DFT results

V17S32 (space group No. 2) by r²SCAN -> K0 40 GPa
Ir4Ho3Sr2Ge4Si6 (space group No. 127) by r²SCAN -> K0 119 GPa
ordered Hg0.4Zn0.6SnP2 (space group No. 43) by r²SCAN+rVV10 -> K0 73 GPa
Al2Ni3Si3 (space group No. 59) by r²SCAN -> K0 167 GPa
CaF2-type NiSi2 by r²SCAN -> K0 163 GPa
ZnTl3Cl5 (space group No. 140) by r²SCAN+rVV10 -> K0 24 GPa
Mo2NbNaS6 (space group No. 147) by r²SCAN+rVV10 -> K0 60 GPa
TaHf2LiN4 (space group No. 123) by r²SCAN -> K0 278 GPa
TaPd2 (space group I4/mmm) by r²SCAN -> K0 225 GPa
Fe2AlB2 (space group P4/mbm) by r²SCAN -> K0 256 GPa; vs expt.: Fe2AlB2 (Cmmm): bulk modulus 162.4 GPa (298 K, mechanical resonance)
BeZn4S5 (space group No. 119) by r²SCAN -> K0 82 GPa
CaSi7N10 (space group Pc) by r²SCAN -> K0 165 GPa